According to DFT-r2SCAN, K$_{2}$PtF$_{6}$ (#164) has a density ρ of 4.896 g cm⁻³, a ⟨d$_{NN}$⟩ of 2.139 angstrom, a cell length a of 5.773 angstrom and an average distance from the Pt site to its 6 nearest neighbors of 1.955 angstrom. Experimentally, K2PtF6 (P-3m1) has a = 5.778, c = 4.635 Å (298 K, powder X-ray diffraction). According to DFT-r2SCAN, Y$_{2}$BiTe (#123) has a density ρ of 7.018 g cm⁻³ and a ⟨d$_{NN}$⟩ of 3.119 angstrom. At the r2SCAN+D3(BJ) level, SnTiSe$_{4}$ (#5) shows a density ρ of 5.492 g cm⁻³, a ⟨d$_{NN}$⟩ of 2.578 angstrom, a cell length a of 12.87 angstrom, a length of lattice vector b of 7.433 angstrom, a unit-cell parameter c of 13.79 angstrom and a lattice angle β of the conventional cell of 117.8 °. At the DFT-r2SCAN level, Ta4Ru2CoCu (Amm2) shows a density ρ of 14.26 g cm⁻³, a ⟨d$_{NN}$⟩ of 2.678 angstrom, a cell length a of 3.092 angstrom, a length of lattice vector b of 6.330 angstrom, a unit-cell parameter c of 12.47 angstrom and an average distance from the Ta site to its 14 nearest neighbors of 2.887 angstrom. At the DFT-PBEsol level, ordered ZrSiTe$_{0.5}$Se$_{0.25}$S$_{0.25}$ (#39) shows a density ρ of 6.047 g cm⁻³, a ⟨d$_{NN}$⟩ of 2.676 angstrom, a cell length a of 7.223 angstrom, a length of lattice vector b of 7.207 angstrom and a unit-cell parameter c of 17.80 angstrom. At the DFT-r2SCAN level, ordered In$_{0.25}$Al$_{0.75}$As$_{0.25}$Sb$_{0.75}$ (#156) shows a density ρ of 4.514 g cm⁻³, a ⟨d$_{NN}$⟩ of 2.618 angstrom, a cell length a of 4.346 angstrom, a unit-cell parameter c of 14.30 angstrom and an average distance from the In site to its 4 nearest neighbors of 2.707 angstrom. According to DFT-HSE06, ordered Si$_{0.5}$Sn$_{0.5}$ (#156) has a density ρ of 4.497 g cm⁻³, a ⟨d$_{NN}$⟩ of 2.600 angstrom, a cell length a of 4.243 angstrom, a unit-cell parameter c of 17.38 angstrom and an average distance from the Sn site to its 4 nearest neighbors of 2.601 angstrom. According to r2SCAN+rVV10, Ge$_{2}$ZnO$_{2}$Cl$_{2}$ (#12) has a density ρ of 4.299 g cm⁻³, a ⟨d$_{NN}$⟩ of 2.121 angstrom, a length of lattice vector b of 3.384 angstrom, a unit-cell parameter c of 7.545 angstrom, a lattice angle β of the conventional cell of 126.1 ° and an average distance from the Ge site to its 3 nearest neighbors of 2.041 angstrom. According to HSE06+D3, CH$_{6}$F$_{6}$N$_{3}$Sb (#166) has a density ρ of 2.800 g cm⁻³, a ⟨d$_{NN}$⟩ of 1.391 angstrom, a cell length a of 8.587 angstrom, a unit-cell parameter c of 16.49 angstrom and an average distance from the Sb site to its 6 nearest neighbors of 1.896 angstrom. According to DFT-PBEsol, In2Se (P-3m1) has a density ρ of 6.514 g cm⁻³, a ⟨d$_{NN}$⟩ of 2.910 angstrom, a cell length a of 4.042 angstrom, a unit-cell parameter c of 5.560 angstrom and a minimum nearest-neighbour distance for In of 2.910 angstrom. Experimentally, In2Se (phase not stated) has a density of 6.17 g/cm³. According to DFT-r2SCAN, Sc$_{4}$Pt$_{3}$In (#166) has a density ρ of 9.726 g cm⁻³, a ⟨d$_{NN}$⟩ of 2.807 angstrom, a cell length a of 4.729 angstrom, a unit-cell parameter c of 23.27 angstrom and an average Pt-site bond length (first coordination sphere) of 3.043 angstrom. At the DFT-r2SCAN level, ordered Hf$_{0.75}$Zr$_{0.25}$O$_{2}$ (#115) shows a density ρ of 9.472 g cm⁻³, a ⟨d$_{NN}$⟩ of 2.058 angstrom, a cell length a of 3.571 angstrom, a unit-cell parameter c of 10.37 angstrom and an average distance from the Zr site to its 4 nearest neighbors of 2.067 angstrom. According to DFT-PBEsol, Li$_{2}$NiIn (#216) has a density ρ of 5.430 g cm⁻³, a ⟨d$_{NN}$⟩ of 2.650 angstrom, a cell length a of 6.120 angstrom and an average distance from the Ni site to its 8 nearest neighbors of 2.650 angstrom. At the DFT-r2SCAN level, Mo$_{3}$Pd$_{2}$ (#139) shows a density ρ of 10.99 g cm⁻³, a ⟨d$_{NN}$⟩ of 2.683 angstrom, a cell length a of 2.683 angstrom, a unit-cell parameter c of 21.02 angstrom and an average distance from the Mo site to its 12 nearest neighbors of 2.793 angstrom. At the DFT-r2SCAN level, Sc$_{3}$CoIn$_{3}$Ge$_{2}$ (#189) shows a density ρ of 6.567 g cm⁻³, a ⟨d$_{NN}$⟩ of 2.712 angstrom, a cell length a of 7.041 angstrom, a unit-cell parameter c of 4.025 angstrom and an average distance from the In site to its 12 nearest neighbors of 2.984 angstrom. At the r2SCAN+D3(BJ) level, CuInCl$_{4}$ (#12) shows a density ρ of 3.910 g cm⁻³, a ⟨d$_{NN}$⟩ of 2.512 angstrom, a cell length a of 11.77 angstrom, a length of lattice vector b of 3.703 angstrom, a unit-cell parameter c of 6.336 angstrom and a lattice angle β of the conventional cell of 100.2 °. According to DFT-r2SCAN, NbNi5Pd3 (Imm2) has a density ρ of 10.19 g cm⁻³, a ⟨d$_{NN}$⟩ of 2.559 angstrom, a cell length a of 3.600 angstrom, a length of lattice vector b of 7.980 angstrom, a unit-cell parameter c of 8.008 angstrom and an average distance from the Ni site to its 12 nearest neighbors of 2.618 angstrom. At the DFT-PBEsol level, ordered HgSn$_{0.5}$Si$_{0.5}$As$_{2}$ (#42) shows a density ρ of 6.739 g cm⁻³ and a ⟨d$_{NN}$⟩ of 2.484 angstrom. According to DFT-r2SCAN, PdNi$_{2}$CuIn$_{2}$ (#65) has a density ρ of 8.396 g cm⁻³, a ⟨d$_{NN}$⟩ of 2.597 angstrom, a cell length a of 5.200 angstrom, a length of lattice vector b of 8.900 angstrom, a unit-cell parameter c of 4.418 angstrom and an average distance from the Cu site to its 6 nearest neighbors of 2.585 angstrom. According to DFT-r2SCAN, IrCr$_{2}$PO$_{8}$ (#65) (remark: doubtful) has a density ρ of 6.735 g cm⁻³, a ⟨d$_{NN}$⟩ of 1.800 angstrom, a cell length a of 6.187 angstrom, a length of lattice vector b of 6.247 angstrom, a unit-cell parameter c of 5.808 angstrom and an average distance from the P site to its 6 nearest neighbors of 1.720 angstrom. At the DFT-r2SCAN level, KBe$_{2}$BO$_{3}$H$_{2}$ (#155) shows a density ρ of 1.960 g cm⁻³, a ⟨d$_{NN}$⟩ of 1.552 angstrom, a cell length a of 4.440 angstrom, a unit-cell parameter c of 17.56 angstrom and an average H-site bond length (first coordination sphere) of 1.438 angstrom. At the DFT-PBEsol level, Mn$_{3}$Si (#194) (remark: not the ground state) shows a density ρ of 7.323 g cm⁻³, a ⟨d$_{NN}$⟩ of 2.470 angstrom, a cell length a of 4.998 angstrom, a unit-cell parameter c of 4.043 angstrom and an average distance from the Si site to its 12 nearest neighbors of 2.498 angstrom. Experiment gives Mn3Si (low temperature form, Fm-3m) a density of 6.71 g/cm³ (pycnometry). At the DFT-HSE06 level, ordered Mg$_{0.5}$Cd$_{0.5}$Te (#8) (Cm ordering, 54% unlike pairs) shows a density ρ of 4.713 g cm⁻³, a ⟨d$_{NN}$⟩ of 2.808 angstrom, a cell length a of 15.06 angstrom, a length of lattice vector b of 9.207 angstrom, a unit-cell parameter c of 10.96 angstrom and a lattice angle β of the conventional cell of 133.3 °. According to DFT-r2SCAN, Ba$_{2}$SrRuO$_{6}$ (#225) has a density ρ of 5.930 g cm⁻³, a ⟨d$_{NN}$⟩ of 2.181 angstrom, a cell length a of 8.557 angstrom and an average distance from the Ru site to its 6 nearest neighbors of 1.911 angstrom.